- NiCo<sub>2</sub>Fe<sub>3</sub> (P-3m1): SevenNet-0 (machine-learned potential) (remark: without LO-TO splitting) highest Γ-point phonon frequency 247 cm⁻¹
- LiY<sub>6</sub>In (P-6m2): PET-MAD-S 1.6 (machine-learned potential) (remark: without LO-TO splitting) highest Γ-point phonon frequency 294 cm⁻¹
- vacancy-ordered double perovskite SnCs<sub>2</sub>Cl<sub>6</sub>: GGA-PBE (remark: without LO-TO splitting) highest Γ-point phonon frequency 280 cm⁻¹; vs measured: highest zone-centre phonon = 308 cm⁻¹ (vacancy-ordered double perovskite, powder, Raman spectroscopy)
- Bi<sub>2</sub>OSI<sub>2</sub> (P-4m2): MACE-MPA-0+D3(BJ) (machine-learned potential) (remark: without LO-TO splitting) highest Γ-point phonon frequency 325 cm⁻¹
- AgCo (P4/nmm): MACE-MPA-0 (machine-learned potential) (remark: without LO-TO splitting) highest Γ-point phonon frequency 216 cm⁻¹
- NiRuGe<sub>2</sub> (P4/mmm), biaxial ε<sub>∥</sub> = +3%, (001) plane: WC (remark: without LO-TO splitting) highest Γ-point phonon frequency 255 cm⁻¹
- hexagonal Na<sub>3</sub>Sb (P6<sub>3</sub>/mmc), biaxial ε<sub>∥</sub> = -0.75%, (0001) plane: GGA-PBEsol (remark: without LO-TO splitting) highest Γ-point phonon frequency 205 cm⁻¹
- Zn3Al2Ge3N8 (Pm): MACE-MPA-0 (machine-learned potential) (remark: without LO-TO splitting) highest Γ-point phonon frequency 801 cm⁻¹
- rorisite (CaFCl) (P4/nmm): GGA-PBE (remark: without LO-TO splitting) highest Γ-point phonon frequency 327 cm⁻¹
- HfZrTi2Si8 (C222): PET-OMat-S (machine-learned potential) (remark: without LO-TO splitting) highest Γ-point phonon frequency 396 cm⁻¹
- SiSn (P63mc): GGA-PBE (remark: without LO-TO splitting) highest Γ-point phonon frequency 336 cm⁻¹
- rhombohedral TiBaO<sub>3</sub>, under biaxial strain of +1.6% in the (10-10) plane, other dimensions fixed: rigid-ion Morse (force field) (remark: without LO-TO splitting) highest Γ-point phonon frequency 626 cm⁻¹; vs measured: unstrained TiBaO3 (R3m): highest zone-centre phonon = 522 cm⁻¹ (single crystal, Raman scattering)
- ordered In<sub>0.6</sub>Ga<sub>0.4</sub>N (R3m): PET-OMAD-S (machine-learned potential) (remark: without LO-TO splitting) highest Γ-point phonon frequency 674 cm⁻¹
- SnHfPb<sub>2</sub>O<sub>6</sub> (Pmm2): MACE-MPA-0 (machine-learned potential) (remark: without LO-TO splitting) highest Γ-point phonon frequency 678 cm⁻¹
- VOCl (Pmmn): SevenNet-0+D3(BJ) (machine-learned potential) (remark: without LO-TO splitting) highest Γ-point phonon frequency 483 cm⁻¹
- ordered Ga<sub>0.5</sub>Al<sub>0.5</sub>Bi (P-4m2), cell parameters taken from GaAlSb<sub>2</sub>: PBE+D3 (remark: without LO-TO splitting) highest Γ-point phonon frequency 309 cm⁻¹
- PbSiGe2 (P3m1): GGA-PBEsol (remark: without LO-TO splitting) highest Γ-point phonon frequency 355 cm⁻¹
- NiHfGe (F-43m), biaxial ε<sub>∥</sub> = -2%, (001) plane: GGA-PBE (remark: without LO-TO splitting) highest Γ-point phonon frequency 252 cm⁻¹
- Al<sub>4</sub>Sr (I4/mmm): PET-MAD-S 1.6 (machine-learned potential) (remark: without LO-TO splitting) highest Γ-point phonon frequency 356 cm⁻¹
- TaRb<sub>3</sub>O<sub>8</sub> (I-42m): GGA-PBEsol (remark: without LO-TO splitting) highest Γ-point phonon frequency 903 cm⁻¹; vs measured: highest zone-centre phonon = 831 cm⁻¹ (powder, room-temperature Raman)
- zincite (ZnO), -0.5% strain applied along the [0001] axis: GGA-PBE (remark: without LO-TO splitting) highest Γ-point phonon frequency 512 cm⁻¹; vs measured: ZnO (P63mc): highest zone-centre phonon = 552 cm⁻¹ (the silent B1 mode, at 10 K, by inelastic neutron scattering, on a single crystal)
- rutile TiO<sub>2</sub> (P4<sub>2</sub>/mnm): PET-OMAD-S (machine-learned potential) (remark: without LO-TO splitting) highest Γ-point phonon frequency 783 cm⁻¹; vs measured: highest zone-centre phonon = 826 cm⁻¹ (rutile, Raman-active B2g mode)
- ordered GaSe<sub>0.5</sub>S<sub>0.5</sub>, two-dimensional (2D) nanosheet: CHGNet 0.3.0 (machine-learned potential) (remark: without LO-TO splitting) highest Γ-point phonon frequency 243 cm⁻¹
- hcp Cu (P63/mmc): GFN1-xTB (tight binding) (remark: without LO-TO splitting) highest Γ-point phonon frequency 149 cm⁻¹
- SbSe3 (P4/mmm), +1.8% shear strain between [001] and [100]: PET-OMat-S (machine-learned potential) (remark: without LO-TO splitting) highest Γ-point phonon frequency 108 cm⁻¹
- beta-GaSe (P63/mmc), +0.8% biaxial strain in the (0001) plane: PET-MAD-S 1.6+D3(BJ) (machine-learned potential) (remark: without LO-TO splitting) highest Γ-point phonon frequency 300 cm⁻¹; vs measured: unstrained GaSe (hexagonal layered (beta), P63/mmc): highest zone-centre phonon = 306.4 cm⁻¹ (single crystal, Raman scattering)
- hexagonal K<sub>3</sub>Sb, biaxial ε<sub>∥</sub> = +1%, (0001) plane: GGA-PBEsol (remark: without LO-TO splitting) highest Γ-point phonon frequency 132 cm⁻¹
- ordered AlAs<sub>0.25</sub>Sb<sub>0.75</sub> (I-42m), biaxial ε<sub>∥</sub> = -2.4%, (001) plane: GGA-PBEsol (remark: without LO-TO splitting) highest Γ-point phonon frequency 360 cm⁻¹
- KBiZr2O6 (P4/mmm): MACE-MPA-0 (machine-learned potential) (remark: without LO-TO splitting) highest Γ-point phonon frequency 770 cm⁻¹
- SiC (R-3m), -0.8% strain applied along the [11-20] axis: AM05 (remark: without LO-TO splitting) highest Γ-point phonon frequency 944 cm⁻¹; vs measured: unstrained SiC (3-layer polytype, F-43m): highest zone-centre phonon = 795 cm⁻¹ (Raman)
- ZnSnSSe (P3m1): PET-OMat-S (machine-learned potential) (remark: without LO-TO splitting) highest Γ-point phonon frequency 276 cm⁻¹
- CoMnN (Pnma): PET-OMat-S (machine-learned potential) (remark: without LO-TO splitting) highest Γ-point phonon frequency 453 cm⁻¹